Relaxed structures from a DFT study of Be on Al's site in Y3Al5O12 (Ia-3d)

They can include metastable forms and reference structures, such as a clean host or a free molecule. Learned potentials proposed many of the starting structures, and made any amorphous part.

A periodic cell (Al19BeO48Y12, charge +1, net moment 2 μB), relaxed in HSE06:
80
Lattice="6.0052 6.0052 -6.0052 6.0052 6.0052 6.0052 6.0052 -6.0052 -6.0052" pbc="T T T"
O 11.665 0.639 -10.202
Al 9.013 -2.995 -9.013
Al 10.527 0 -9.007
Al 9.014 2.997 -9.001
O 13.242 2.421 -8.612
O 9.365 1.199 -8.402
Al 12.006 3.006 -7.495
O 8.406 3.381 -7.205
O 7.764 -0.356 -6.611
O 6.606 -4.177 -6.373
O 11.416 1.747 -6.404
O 12.553 4.21 -6.294
Al 6.005 -5.958 -5.977
Al 8.991 -1.501 -6.007
Y 9.013 1.502 -6.019
Al 9.038 4.517 -6
Y 15.016 4.505 -5.989
Al 6 -0.009 -5.916
O 6.548 1.796 -5.715
O 10.213 -0.37 -5.423
O 7.815 5.655 -5.405
O 13.769 6.363 -5.399
O 8.417 -2.638 -4.776
O 14.411 2.625 -4.803
O 9.682 3.37 -4.814
Y 6.026 -3.007 -4.482
Y 12.049 2.817 -4.52
Al 6 3.001 -4.515
O 6.378 -0.608 -4.196
O 12.37 0.569 -4.228
O 11.453 5.658 -4.228
O 8.642 1.211 -3.641
O 15.37 4.807 -3.607
O 9.41 7.207 -3.549
O 4.796 2.407 -3.37
O 7.236 3.585 -3.398
O 13.17 8.343 -3.304
Y 4.481 0 -3.002
Al 7.522 0.001 -3.002
Y 10.485 0.002 -3.003
Al 9.035 3.027 -3.023
Y 7.564 6.007 -3.002
Be 10.313 6.005 -3.001
Y 13.522 6.006 -3.002
Al 9.036 8.985 -2.98
O 10.814 2.367 -2.65
O 13.17 3.668 -2.7
O 4.796 -2.406 -2.634
O 9.408 4.804 -2.454
O 8.643 -1.209 -2.363
O 2.614 1.234 -2.421
O 6.378 0.61 -1.808
O 5.66 5.367 -1.807
O 11.453 6.353 -1.776
Y 6.026 3.008 -1.522
Al 12.002 3.026 -1.52
Y 12.051 9.195 -1.485
O 8.416 2.639 -1.227
O 3.579 3.366 -1.216
O 9.681 8.642 -1.19
O 4.212 -0.348 -0.652
O 10.212 0.37 -0.581
O 7.815 6.356 -0.599
O 11.407 4.242 -0.378
Al 5.999 0.01 -0.088
Y 3.013 1.505 0.028
Al 8.991 1.502 0.003
Y 9.018 4.501 -0.026
Al 6.005 5.959 -0.027
Al 9.038 7.495 -0.004
O 5.401 1.765 0.38
O 6.607 4.178 0.369
O 11.415 10.265 0.4
O 10.218 6.354 0.653
O 9.584 2.64 1.218
Al 5.997 2.981 1.521
O 8.619 4.772 2.422
O 4.809 3.64 2.652
Al 7.507 6.006 3.003
O 6.364 5.437 4.229

A periodic cell (Al19BeO48Y12, charge +3), relaxed in HSE06 with forces of up to 0.17 eV/Å left:
80
Lattice="6.0052 6.0052 -6.0052 6.0052 6.0052 6.0052 6.0052 -6.0052 -6.0052" pbc="T T T"
O 11.638 0.641 -10.19
Al 10.463 0.018 -9.011
Al 8.997 2.996 -8.947
O 13.287 2.382 -8.68
O 9.325 1.208 -8.37
Al 12.034 3.003 -7.526
O 8.384 3.393 -7.193
O 7.787 -0.391 -6.504
O 6.566 -4.14 -6.378
O 11.448 1.759 -6.422
O 12.587 4.236 -6.371
Al 9.025 -1.517 -5.96
Al 11.98 -0.016 -6.015
Y 9.027 1.505 -6.035
Al 9 4.532 -5.974
Y 14.995 4.542 -5.969
Al 6.109 0.14 -5.869
O 6.647 1.858 -5.56
O 10.23 -0.366 -5.384
O 13.722 6.42 -5.424
O 7.811 5.732 -5.348
O 8.488 -2.749 -4.75
O 14.408 2.635 -4.83
O 9.615 3.341 -4.814
Y 12.027 2.919 -4.553
Y 5.981 -3.017 -4.498
Al 6.021 3.086 -4.472
O 6.353 -0.647 -4.212
O 12.398 0.59 -4.242
O 11.497 5.394 -4.24
O 10.198 5.815 -3.91
O 8.619 1.199 -3.635
O 15.324 4.843 -3.643
O 4.798 2.463 -3.366
O 13.185 8.419 -3.355
O 7.28 3.682 -3.341
Al 8.997 2.894 -3.086
Y 4.481 0.028 -3.01
Al 7.471 0.042 -3.016
Y 10.515 0.021 -3.003
Al 14.999 3.062 -3.047
Y 7.42 5.991 -2.987
Y 13.465 6.079 -3.003
Al 8.952 -2.765 -2.926
O 9.743 5.08 -2.761
O 10.777 2.364 -2.7
O 13.172 3.654 -2.699
O 4.81 -2.422 -2.649
O 8.601 -1.119 -2.355
O 2.614 1.258 -2.433
O 6.346 0.674 -1.828
O 5.624 5.387 -1.822
Be 10.86 5.415 -1.699
O 11.719 6.624 -1.662
Al 11.982 2.981 -1.584
Y 5.972 3.031 -1.492
Y 12.005 9.027 -1.477
O 9.571 8.643 -1.265
O 8.479 2.78 -1.236
O 3.568 3.418 -1.247
O 4.188 -0.351 -0.672
O 7.833 6.305 -0.684
O 10.194 0.4 -0.588
O 11.213 4.319 -0.645
Y 2.953 1.516 -0.203
Al 5.973 0.04 -0.107
Al 11.975 0.033 0.009
Al 8.982 1.542 -0.02
Al 9.004 7.502 -0.04
Y 8.835 4.496 0.269
O 5.305 1.787 0.364
O 6.559 4.2 0.399
O 11.406 10.266 0.379
O 10.208 6.359 0.601
O 9.598 2.63 1.244
Al 5.932 2.97 1.522
O 8.627 4.796 2.466
O 4.737 3.585 2.668
Al 7.485 6.025 3.023
O 6.354 5.449 4.235

A periodic cell (Al19BeO48Y12, net moment 1 μB), relaxed in DD-RSH-CAM with forces of up to 0.16 eV/Å left:
80
Lattice="6.0052 6.0052 -6.0052 6.0052 6.0052 6.0052 6.0052 -6.0052 -6.0052" pbc="T T T"
O 11.664 0.592 -10.221
Al 10.506 0.007 -9.018
O 13.258 2.427 -8.653
O 9.354 1.206 -8.424
Al 12.026 3 -7.513
O 8.416 3.371 -7.212
O 7.804 -0.389 -6.576
O 6.608 -4.214 -6.393
O 11.438 1.792 -6.377
O 12.588 4.225 -6.374
Al 9.025 -1.514 -6.006
Y 9.005 1.494 -6.02
Al 9.014 4.506 -5.998
Y 14.993 4.523 -5.994
Al 6.005 5.999 -6.003
Al 11.963 6.011 -5.965
O 6.596 1.784 -5.652
O 10.222 -0.367 -5.426
O 7.842 5.684 -5.377
O 13.77 6.384 -5.42
O 8.486 -2.718 -4.808
O 14.432 2.645 -4.82
O 9.602 3.353 -4.81
Y 6 -3.036 -4.5
Al 6.02 3.004 -4.517
Y 11.981 3.043 -4.513
O 6.386 -0.598 -4.213
O 12.377 0.577 -4.223
O 11.591 5.404 -4.178
O 8.649 1.226 -3.596
O 15.37 4.812 -3.629
O 4.803 2.426 -3.385
O 7.228 3.606 -3.376
O 13.191 8.425 -3.368
O 9.547 7.203 -3.343
Al 15.021 3.034 -3.053
Al 9.005 -2.894 -2.988
Y 4.522 -0.022 -3.039
Al 7.501 0.035 -3.004
Y 10.521 0.034 -2.999
Al 9.037 3.028 -3.006
Y 7.549 5.949 -2.987
Y 13.439 6.006 -3.013
Al 15.003 9.003 -3.006
Be 10.624 5.832 -2.912
O 13.221 3.584 -2.656
O 4.809 -2.431 -2.65
O 10.809 2.401 -2.644
O 2.645 1.214 -2.452
O 8.639 -1.174 -2.414
O 9.436 4.801 -2.421
O 6.352 0.615 -1.797
O 5.654 5.415 -1.814
O 11.627 6.508 -1.796
Y 6.014 2.992 -1.509
Al 12.01 3.009 -1.515
Y 11.99 8.959 -1.513
O 3.589 3.389 -1.256
O 8.421 2.639 -1.22
O 9.591 8.651 -1.228
O 4.192 -0.357 -0.624
O 10.209 0.366 -0.577
O 7.81 6.353 -0.599
O 11.426 4.18 -0.34
Y 2.954 1.504 -0.206
Al 8.99 1.505 0.002
Y 9.047 4.499 -0.043
Al 6.011 6.002 -0.007
Al 12.01 5.986 -0.03
Al 9.014 7.5 -0.014
O 6.583 4.197 0.35
O 11.441 10.216 0.347
O 5.342 1.799 0.374
O 10.221 6.368 0.592
O 9.59 2.634 1.207
Al 5.971 3.008 1.499
O 8.654 4.789 2.412
O 4.788 3.646 2.649
Al 7.507 5.99 2.981
O 6.386 5.438 4.222

A periodic cell (Al19BeO48Y12, charge -1), relaxed in DD-RSH-CAM:
80
Lattice="6.0052 6.0052 -6.0052 6.0052 6.0052 6.0052 6.0052 -6.0052 -6.0052" pbc="T T T"
O 11.657 0.587 -10.218
Al 10.51 0 -9.009
O 13.232 2.412 -8.637
O 9.363 1.21 -8.422
Al 12.02 2.998 -7.502
O 8.419 3.361 -7.215
O 7.788 -0.372 -6.596
O 6.595 -4.211 -6.365
O 11.425 1.798 -6.361
O 12.598 4.215 -6.365
Al 9 -1.507 -6.011
Y 9.003 1.493 -6.018
Al 9.012 4.5 -6.007
Y 15.007 4.511 -5.994
Al 6.012 6.003 -6.003
Al 11.99 6.004 -5.967
O 6.592 1.79 -5.648
O 10.211 -0.367 -5.428
O 7.808 5.641 -5.424
O 13.794 6.377 -5.416
O 8.422 -2.643 -4.793
O 14.425 2.644 -4.798
O 9.597 3.35 -4.81
Y 6.011 -3.015 -4.497
Al 6.014 3.007 -4.51
Y 11.972 3.057 -4.493
O 6.367 -0.588 -4.214
O 12.369 0.578 -4.213
O 11.598 5.431 -4.193
O 8.647 1.21 -3.593
O 15.369 4.795 -3.591
O 9.421 7.194 -3.578
O 4.803 2.424 -3.37
O 7.226 3.592 -3.375
O 13.211 8.426 -3.367
Y 4.506 -0.001 -3.004
Al 7.507 0 -3.003
Y 10.507 0.001 -3.004
Al 9.029 3.042 -3.002
Al 15.007 3.006 -3.001
Y 7.606 6.005 -3.004
Be 10.51 6.009 -3.002
Y 13.413 6.005 -3.004
Al 9.03 8.97 -3.004
O 4.804 -2.424 -2.637
O 10.8 2.403 -2.633
O 13.211 3.585 -2.64
O 8.648 -1.21 -2.415
O 2.645 1.21 -2.425
O 9.418 4.816 -2.426
O 6.367 0.588 -1.793
O 5.652 5.418 -1.794
O 11.599 6.58 -1.815
Y 6.011 3.014 -1.51
Al 12.007 3.001 -1.499
Y 11.972 8.954 -1.514
O 8.421 2.643 -1.214
O 3.589 3.357 -1.206
O 9.597 8.661 -1.197
O 4.214 -0.371 -0.6
O 10.211 0.366 -0.58
O 7.808 6.369 -0.584
O 11.422 4.198 -0.347
Y 9.048 4.516 -0.056
Al 9 1.507 0.003
Al 6.012 6.007 -0.004
Al 11.989 6.006 -0.039
Al 9.012 7.51 0
Y 3.042 1.489 0.054
O 5.416 1.807 0.345
O 6.595 4.211 0.358
O 11.425 10.212 0.354
O 10.219 6.376 0.599
O 9.595 2.648 1.204
Al 6.002 3.003 1.497
O 8.65 4.795 2.424
O 4.795 3.603 2.631
Al 9.002 2.999 2.999
Al 7.507 6.005 3.002
O 6.363 5.426 4.211

A periodic cell (Al19BeO48Y12, net moment 1 μB), relaxed in DD-RSH-CAM with forces of up to 0.18 eV/Å left:
80
Lattice="6.0052 6.0052 -6.0052 6.0052 6.0052 6.0052 6.0052 -6.0052 -6.0052" pbc="T T T"
O 11.654 0.602 -10.207
Al 10.507 0.003 -9.004
O 13.245 2.402 -8.633
O 9.35 1.199 -8.417
Al 12.026 2.995 -7.502
O 8.408 3.365 -7.227
O 7.777 -0.357 -6.563
O 6.586 -4.202 -6.371
O 11.436 1.786 -6.37
O 12.591 4.217 -6.36
Al 6.002 -5.99 -5.994
Al 9.003 -1.502 -6.001
Y 9.01 1.496 -6.019
Al 9 4.499 -6.019
Y 15.008 4.503 -6.019
Al 11.986 6.015 -5.992
Al 6.026 -0.016 -5.887
O 6.624 1.806 -5.615
O 10.211 -0.363 -5.418
O 7.795 5.638 -5.432
O 13.791 6.373 -5.407
O 8.425 -2.645 -4.79
O 14.434 2.64 -4.806
O 9.6 3.35 -4.825
Y 6.009 -3.03 -4.489
Al 6.01 3.015 -4.492
Y 11.99 3.01 -4.505
O 6.378 -0.594 -4.172
O 12.368 0.589 -4.213
O 11.567 5.449 -4.207
O 8.647 1.209 -3.576
O 15.363 4.806 -3.599
O 9.405 7.158 -3.646
O 4.798 2.425 -3.359
O 7.221 3.599 -3.359
Be 10.277 5.841 -3.392
O 13.206 8.402 -3.357
Y 13.466 5.982 -3.074
Y 4.498 -0.006 -2.968
Al 7.517 0.002 -2.968
Y 10.504 0.007 -3.006
Al 9.021 3.028 -3.014
Al 15.01 3.006 -3.006
Y 7.552 6.005 -2.987
Al 9.04 8.964 -3.01
Al 15.009 8.996 -3.009
O 13.207 3.609 -2.653
O 4.802 -2.433 -2.632
O 10.804 2.414 -2.639
O 9.421 4.823 -2.527
O 8.654 -1.216 -2.394
O 2.636 1.214 -2.424
O 6.371 0.593 -1.775
O 5.642 5.417 -1.789
O 11.775 6.68 -1.651
Y 6.008 3.019 -1.498
Al 12.003 3.025 -1.5
Y 12.028 9.087 -1.492
O 8.435 2.662 -1.209
O 3.574 3.373 -1.213
O 9.625 8.627 -1.213
O 4.204 -0.368 -0.605
O 10.211 0.368 -0.579
O 7.825 6.351 -0.583
O 11.427 4.219 -0.33
Y 3.005 1.501 0.009
Al 9.002 1.509 0.002
Y 9.044 4.506 -0.011
Al 6.012 5.999 0.001
Al 9.03 7.5 0.003
O 5.406 1.805 0.344
O 6.594 4.208 0.371
O 11.421 10.229 0.375
O 10.239 6.369 0.613
O 9.591 2.639 1.214
Al 6 2.989 1.503
O 8.647 4.794 2.421
O 4.8 3.594 2.641
Al 7.506 6.009 2.994
O 6.365 5.422 4.211

A periodic cell (Al19BeO48Y12, charge +1, net moment 2 μB), relaxed in DD-RSH-CAM with forces of up to 0.14 eV/Å left:
80
Lattice="6.0052 6.0052 -6.0052 6.0052 6.0052 6.0052 6.0052 -6.0052 -6.0052" pbc="T T T"
O 11.665 0.625 -10.201
Al 10.531 0.001 -9.007
Al 9.012 3.001 -9.006
O 13.237 2.441 -8.61
O 9.367 1.196 -8.415
Al 12.003 3.01 -7.493
O 8.422 3.381 -7.204
O 7.763 -0.35 -6.604
O 6.593 -4.181 -6.373
O 11.431 1.749 -6.401
O 12.537 4.213 -6.292
Al 6.006 -5.957 -5.974
Al 8.988 -1.5 -6.009
Y 9.014 1.504 -6.013
Al 9.04 4.52 -6.002
Y 15.019 4.502 -5.997
Al 6.003 -0.021 -5.897
O 6.531 1.793 -5.718
O 10.208 -0.367 -5.438
O 7.817 5.656 -5.423
O 13.768 6.356 -5.405
O 8.429 -2.634 -4.779
O 14.427 2.626 -4.805
O 9.668 3.372 -4.818
Y 6.024 -3.013 -4.483
Y 12.066 2.804 -4.52
Al 5.998 2.997 -4.516
O 6.378 -0.595 -4.188
O 12.366 0.559 -4.225
O 11.446 5.65 -4.204
O 8.649 1.207 -3.625
O 15.372 4.811 -3.594
O 9.387 7.207 -3.543
O 4.794 2.42 -3.368
O 7.231 3.565 -3.399
O 13.175 8.356 -3.308
Y 4.481 0.001 -3.002
Al 7.526 0.001 -3.002
Y 10.484 0 -3.002
Al 3.007 3.006 -3.004
Al 9.035 3.028 -3.024
Y 7.554 6.006 -3.002
Be 10.274 6.006 -3.002
Y 13.548 6.006 -3.002
Al 9.035 8.983 -2.98
O 10.822 2.387 -2.652
O 13.175 3.655 -2.696
O 4.794 -2.419 -2.636
O 9.387 4.804 -2.461
O 8.649 -1.206 -2.379
O 2.615 1.227 -2.435
O 6.378 0.596 -1.816
O 5.66 5.381 -1.808
O 11.447 6.361 -1.8
Y 6.025 3.014 -1.521
Al 12.005 3.03 -1.512
Y 12.066 9.208 -1.484
O 8.428 2.636 -1.225
O 3.562 3.368 -1.216
O 9.667 8.639 -1.186
O 4.217 -0.343 -0.637
O 10.208 0.369 -0.565
O 7.817 6.356 -0.581
O 11.426 4.235 -0.361
Al 6.003 0.022 -0.107
Y 3.018 1.508 0.034
Al 8.988 1.501 0.005
Y 9.023 4.499 -0.033
Al 6.006 5.958 -0.03
Al 9.04 7.491 -0.002
O 5.421 1.772 0.363
O 6.593 4.183 0.369
O 11.431 10.263 0.397
O 10.222 6.35 0.638
O 9.567 2.639 1.218
Al 6 2.976 1.514
O 8.621 4.779 2.437
O 4.817 3.62 2.654
Al 7.504 6.006 3.003
O 6.361 5.447 4.227

A periodic cell (Al19BeO48Y12, charge +3), relaxed in DD-RSH-CAM with forces of up to 0.17 eV/Å left:
80
Lattice="6.0052 6.0052 -6.0052 6.0052 6.0052 6.0052 6.0052 -6.0052 -6.0052" pbc="T T T"
O 11.637 0.628 -10.183
Al 10.46 0.017 -9.008
Al 8.999 2.998 -8.947
O 13.28 2.399 -8.679
O 9.322 1.209 -8.385
Al 12.031 3.004 -7.522
O 8.401 3.392 -7.193
O 7.798 -0.381 -6.474
O 6.55 -4.14 -6.378
O 11.457 1.762 -6.416
O 12.574 4.236 -6.371
Al 9.027 -1.517 -5.956
Al 11.984 -0.015 -6.013
Y 9.033 1.506 -6.034
Al 8.999 4.535 -5.972
Y 14.996 4.541 -5.966
Al 6.119 0.151 -5.865
O 6.632 1.865 -5.555
O 10.236 -0.367 -5.397
O 7.808 5.729 -5.362
O 13.731 6.417 -5.44
O 14.419 2.638 -4.833
O 9.588 3.343 -4.806
O 8.497 -2.744 -4.748
Y 12.03 2.919 -4.558
Y 5.981 -3.019 -4.498
Al 6.018 3.09 -4.468
O 6.345 -0.629 -4.21
O 12.396 0.582 -4.239
O 11.506 5.419 -4.246
O 10.226 5.829 -3.922
O 8.614 1.185 -3.625
O 15.32 4.845 -3.628
O 4.797 2.482 -3.36
O 7.275 3.669 -3.333
O 13.179 8.426 -3.35
Al 8.986 2.866 -3.09
Y 4.481 0.021 -3.009
Al 7.466 0.034 -3.013
Y 10.517 0.019 -3.008
Al 14.994 3.061 -3.048
Y 7.413 5.981 -2.987
Y 13.467 6.082 -3.016
Al 8.949 -2.762 -2.925
O 9.781 5.14 -2.782
O 10.771 2.369 -2.709
O 13.164 3.627 -2.699
O 4.811 -2.437 -2.649
O 8.604 -1.119 -2.368
O 2.614 1.252 -2.443
O 6.342 0.658 -1.831
O 5.624 5.403 -1.822
Be 10.888 5.408 -1.707
Al 11.971 2.974 -1.585
O 11.743 6.608 -1.646
Y 5.965 3.034 -1.489
Y 12.002 9.022 -1.474
O 9.553 8.645 -1.264
O 8.491 2.767 -1.24
O 3.552 3.416 -1.242
O 4.183 -0.347 -0.66
O 11.213 4.307 -0.661
O 7.827 6.308 -0.669
O 10.195 0.398 -0.574
Y 2.948 1.517 -0.206
Al 5.973 0.041 -0.108
Al 11.976 0.031 0.009
Al 8.987 1.543 -0.019
Al 9.004 7.503 -0.038
Y 8.829 4.493 0.269
O 5.326 1.787 0.36
O 6.553 4.194 0.398
O 11.419 10.265 0.379
O 10.204 6.358 0.59
O 9.583 2.635 1.243
Al 5.931 2.969 1.523
O 8.624 4.798 2.472
O 4.736 3.571 2.672
Al 7.483 6.024 3.021
O 6.351 5.462 4.232

A periodic cell (Al19BeO48Y12, charge +2, net moment 1 μB), relaxed in HSE06 with forces of up to 0.37 eV/Å left:
80
Lattice="6.0052 6.0052 -6.0052 6.0052 6.0052 6.0052 6.0052 -6.0052 -6.0052" pbc="T T T"
Al 12.01 0.01 -11.992
O 11.655 0.616 -10.197
Al 10.488 0.018 -9.01
Al 9.003 2.999 -8.975
O 13.303 2.382 -8.652
O 9.346 1.204 -8.369
Al 12.031 2.991 -7.511
O 8.403 3.38 -7.182
O 7.806 -0.383 -6.564
O 6.62 -4.21 -6.404
O 11.413 1.765 -6.395
O 12.563 4.228 -6.339
Al 9.021 -1.518 -5.964
Al 6.015 -0.023 -5.966
Al 11.988 -0.02 -5.991
Y 9.004 1.515 -5.979
Al 9.025 4.532 -5.987
Y 15.007 4.524 -5.955
O 6.602 1.788 -5.627
O 10.219 -0.371 -5.363
O 13.729 6.363 -5.413
O 7.853 5.715 -5.331
O 8.496 -2.755 -4.755
O 14.399 2.645 -4.81
O 9.675 3.434 -4.762
Y 5.982 -3.042 -4.517
Y 12.033 2.865 -4.518
Al 6.009 3.016 -4.505
O 11.479 5.661 -4.335
O 6.392 -0.629 -4.219
O 12.367 0.604 -4.197
O 10.402 6.268 -3.946
O 8.66 1.264 -3.631
O 15.35 4.832 -3.63
O 4.779 2.435 -3.381
O 7.234 3.637 -3.376
O 13.18 8.387 -3.342
Y 4.491 0.005 -3.067
Al 7.5 0.083 -3.059
Al 9.017 3.029 -2.984
Al 15.008 3.048 -3.04
Al 8.949 -2.758 -2.93
Y 10.518 0.068 -2.949
Y 7.447 5.937 -2.94
Y 13.518 6.042 -2.92
O 13.158 3.685 -2.699
O 4.818 -2.432 -2.647
O 10.797 2.41 -2.633
O 8.613 -1.097 -2.361
O 2.611 1.244 -2.448
Be 10.485 5.797 -2.356
O 9.34 4.843 -2.259
O 6.356 0.667 -1.875
O 5.624 5.391 -1.804
O 11.63 6.513 -1.723
Y 5.989 3.044 -1.519
Al 12.007 3.03 -1.507
Y 12 9.009 -1.482
O 3.559 3.413 -1.25
O 9.572 8.619 -1.259
O 8.388 2.634 -1.207
O 4.204 -0.349 -0.691
O 10.209 0.379 -0.568
O 7.762 6.369 -0.591
O 11.389 4.192 -0.338
Al 6.012 0.061 -0.196
Y 2.975 1.503 -0.2
Al 8.97 1.5 0.016
Al 8.989 7.498 -0.007
Y 8.952 4.478 0.072
O 5.379 1.825 0.292
O 6.583 4.216 0.391
O 11.414 10.237 0.371
O 10.195 6.362 0.611
O 9.576 2.608 1.247
Al 5.97 2.984 1.501
O 8.635 4.781 2.429
O 4.74 3.543 2.654
Al 7.498 5.988 3.012
O 6.37 5.399 4.233

A periodic cell (Al19BeO48Y12, net moment 1 μB), relaxed in HSE06:
80
Lattice="6.0052 6.0052 -6.0052 6.0052 6.0052 6.0052 6.0052 -6.0052 -6.0052" pbc="T T T"
O 11.663 0.603 -10.219
Al 10.504 0.006 -9.016
O 13.26 2.406 -8.652
O 9.356 1.208 -8.408
Al 12.028 2.998 -7.514
O 8.398 3.375 -7.213
O 7.798 -0.393 -6.595
O 6.617 -4.218 -6.395
O 11.422 1.788 -6.38
O 12.601 4.227 -6.376
Al 9.021 -1.516 -6.005
Y 9.005 1.492 -6.021
Al 9.016 4.504 -5.996
Y 14.993 4.522 -5.999
Al 6.005 6.001 -6.001
Al 11.962 6.008 -5.965
O 6.61 1.781 -5.651
O 10.222 -0.371 -5.408
O 7.847 5.686 -5.36
O 13.768 6.385 -5.409
O 8.469 -2.721 -4.807
O 14.415 2.643 -4.821
O 9.616 3.35 -4.811
Y 6.003 -3.033 -4.505
Al 6.02 3.004 -4.517
Y 11.981 3.04 -4.51
O 6.39 -0.614 -4.217
O 12.377 0.594 -4.224
O 11.578 5.404 -4.181
O 8.646 1.227 -3.609
O 15.371 4.809 -3.64
O 4.801 2.411 -3.387
O 7.228 3.619 -3.378
O 9.559 7.225 -3.363
O 13.199 8.41 -3.372
Al 15.021 3.031 -3.05
Al 9.013 -2.918 -2.996
Y 4.52 -0.021 -3.035
Al 7.5 0.032 -3.002
Y 10.519 0.03 -2.998
Al 9.034 3.034 -3.009
Y 7.555 5.962 -2.979
Y 13.436 6.007 -3.013
Al 15.006 9.003 -3.005
Be 10.615 5.857 -2.919
O 13.222 3.6 -2.655
O 4.805 -2.418 -2.646
O 10.804 2.391 -2.64
O 8.636 -1.185 -2.403
O 2.643 1.217 -2.443
O 9.44 4.812 -2.419
O 6.354 0.622 -1.79
O 5.651 5.403 -1.808
O 11.619 6.533 -1.798
Y 6.012 2.996 -1.512
Al 12.01 3.011 -1.514
Y 11.997 8.963 -1.515
O 3.603 3.39 -1.256
O 8.406 2.64 -1.223
O 9.607 8.637 -1.231
O 4.196 -0.364 -0.64
O 10.211 0.367 -0.591
O 7.806 6.356 -0.611
O 11.411 4.185 -0.343
Y 2.964 1.5 -0.186
Al 8.99 1.506 0
Y 9.042 4.499 -0.038
Al 6.008 6 -0.005
Al 12.008 5.988 -0.029
Al 9.013 7.495 -0.01
O 11.427 10.218 0.348
O 5.328 1.796 0.377
O 6.601 4.199 0.352
O 10.223 6.368 0.608
O 9.605 2.631 1.21
Al 5.977 3.007 1.499
O 8.65 4.785 2.396
O 4.794 3.655 2.644
Al 7.507 5.991 2.982
O 6.389 5.42 4.224

A periodic cell (Al19BeO48Y12, charge +2, net moment 1 μB), relaxed in DD-RSH-CAM with forces of up to 0.18 eV/Å left:
80
Lattice="6.0052 6.0052 -6.0052 6.0052 6.0052 6.0052 6.0052 -6.0052 -6.0052" pbc="T T T"
Al 12.007 0.01 -11.994
O 11.65 0.602 -10.195
Al 10.484 0.017 -9.007
Al 9.001 3.001 -8.976
O 13.3 2.407 -8.653
O 9.343 1.203 -8.383
Al 12.026 2.994 -7.512
O 8.42 3.38 -7.18
O 7.808 -0.375 -6.551
O 6.605 -4.211 -6.402
O 11.428 1.767 -6.394
O 12.558 4.224 -6.344
Al 9.024 -1.511 -5.968
Al 6.013 -0.023 -5.963
Al 11.986 -0.02 -5.99
Y 9.001 1.517 -5.975
Al 9.032 4.533 -5.987
Y 15.01 4.532 -5.951
O 6.584 1.798 -5.631
O 10.218 -0.363 -5.38
O 13.743 6.363 -5.437
O 7.854 5.71 -5.343
O 8.504 -2.741 -4.762
O 14.409 2.649 -4.812
O 9.653 3.425 -4.766
Y 5.978 -3.046 -4.51
Y 12.039 2.859 -4.522
Al 6.007 3.018 -4.501
O 11.525 5.644 -4.345
O 6.384 -0.602 -4.218
O 12.364 0.598 -4.194
O 10.47 6.241 -3.943
O 8.656 1.269 -3.617
O 15.346 4.832 -3.616
O 4.779 2.449 -3.378
O 7.225 3.628 -3.365
O 13.174 8.398 -3.339
Y 4.489 0.005 -3.066
Al 7.498 0.086 -3.058
Al 9.017 3.03 -2.984
Al 15.01 3.048 -3.04
Al 8.943 -2.743 -2.935
Y 10.516 0.085 -2.946
Y 7.434 5.918 -2.943
Y 13.519 6.038 -2.905
O 4.815 -2.446 -2.652
O 13.161 3.666 -2.692
O 10.799 2.422 -2.636
O 2.611 1.24 -2.456
O 8.621 -1.089 -2.385
Be 10.491 5.774 -2.351
O 9.334 4.845 -2.262
O 6.352 0.649 -1.875
O 5.621 5.396 -1.805
O 11.633 6.476 -1.714
Y 5.983 3.033 -1.513
Al 12.003 3.03 -1.505
Y 12.001 9.019 -1.485
O 9.552 8.633 -1.255
O 8.399 2.639 -1.206
O 3.545 3.411 -1.249
O 4.205 -0.34 -0.675
O 10.211 0.381 -0.561
O 7.761 6.37 -0.582
O 11.405 4.185 -0.328
Al 6.019 0.06 -0.195
Y 2.959 1.504 -0.215
Al 8.973 1.503 0.011
Al 8.986 7.501 -0.009
Y 8.948 4.483 0.071
O 5.399 1.82 0.293
O 6.568 4.214 0.388
O 11.428 10.238 0.373
O 10.186 6.361 0.603
O 9.557 2.614 1.244
Al 5.966 2.982 1.501
O 8.634 4.784 2.436
O 4.736 3.524 2.655
Al 7.497 5.989 3.009
O 6.368 5.414 4.23

A periodic cell (Al19BeO48Y12, net moment 1 μB), relaxed in DD-RSH-CAM:
80
Lattice="6.0052 6.0052 -6.0052 6.0052 6.0052 6.0052 6.0052 -6.0052 -6.0052" pbc="T T T"
O 11.654 0.589 -10.204
Al 10.498 -0.008 -9.005
Al 9.01 2.972 -8.966
O 13.227 2.397 -8.646
O 9.361 1.195 -8.388
Al 12.022 3 -7.502
O 8.422 3.358 -7.197
O 7.763 -0.379 -6.595
O 6.582 -4.199 -6.357
O 11.439 1.792 -6.362
O 12.598 4.217 -6.364
Al 8.987 -1.507 -6.014
Al 12.009 0.004 -6.014
Y 8.987 1.482 -6.023
Al 9.011 4.508 -5.998
Y 15.008 4.511 -5.997
Al 12.007 6.021 -5.98
O 6.579 1.779 -5.642
O 10.207 -0.366 -5.436
O 7.808 5.654 -5.409
O 13.807 6.391 -5.439
O 8.417 -2.643 -4.793
O 14.42 2.632 -4.805
O 9.589 3.355 -4.788
Y 6.009 -2.99 -4.506
Al 6.019 3.004 -4.502
Y 11.984 3.048 -4.496
O 6.348 -0.613 -4.214
O 12.389 0.566 -4.227
O 11.626 5.495 -4.215
O 8.634 1.174 -3.595
O 15.357 4.795 -3.594
O 9.432 7.202 -3.584
O 4.807 2.429 -3.359
O 7.248 3.58 -3.361
O 13.217 8.423 -3.358
Be 10.627 6.174 -3.1
Y 4.516 0.019 -2.972
Al 7.497 -0.037 -3.006
Y 10.518 -0.031 -3.012
Al 9.003 2.9 -3.023
Al 14.999 3.004 -3.006
Y 13.436 6.002 -2.997
Y 7.539 6.066 -3.026
Al 9.034 8.978 -3.006
O 9.542 4.796 -2.659
O 4.8 -2.429 -2.63
O 10.791 2.366 -2.649
O 13.188 3.584 -2.644
O 8.647 -1.228 -2.417
O 2.646 1.214 -2.419
O 6.38 0.594 -1.797
O 5.656 5.416 -1.8
O 11.59 6.603 -1.833
Y 6 3.034 -1.504
Al 11.978 2.996 -1.501
Y 11.977 8.966 -1.503
O 8.483 2.717 -1.203
O 3.581 3.368 -1.214
O 9.599 8.66 -1.2
O 4.213 -0.366 -0.599
O 10.219 0.363 -0.587
O 7.84 6.326 -0.639
O 11.345 4.204 -0.378
Al 0.003 0.002 0
Y 3.041 1.501 0.036
Al 9.022 1.512 -0.007
Al 11.96 5.998 -0.047
Al 9.013 7.504 -0.015
Y 8.956 4.502 0.196
O 5.416 1.823 0.333
O 6.605 4.214 0.382
O 11.436 10.216 0.367
O 10.195 6.363 0.62
O 9.591 2.616 1.248
Al 6 2.994 1.508
O 8.648 4.79 2.445
O 4.799 3.604 2.636
Al 7.505 6.018 3.018
O 6.368 5.427 4.216
